First-principles data

| formula | symmetry | experiment | theory | bulk modulus [GPa] |
|---|---|---|---|---|
| CoGa2V | P4/mmm, No. 123 | - | PBEsol | 179 |
| chalcopyrite CuGaTe2 | - | bulk modulus 51.5 GPa (from speeds of sound) | PBEsol | 56 |
| CdHgSe3Zn | Cm, No. 8 | - | PET-OMat-S (machine-learned potential) | 46 |
| BaMgSi3 | I-4m2 | - | HSE06 | 52 |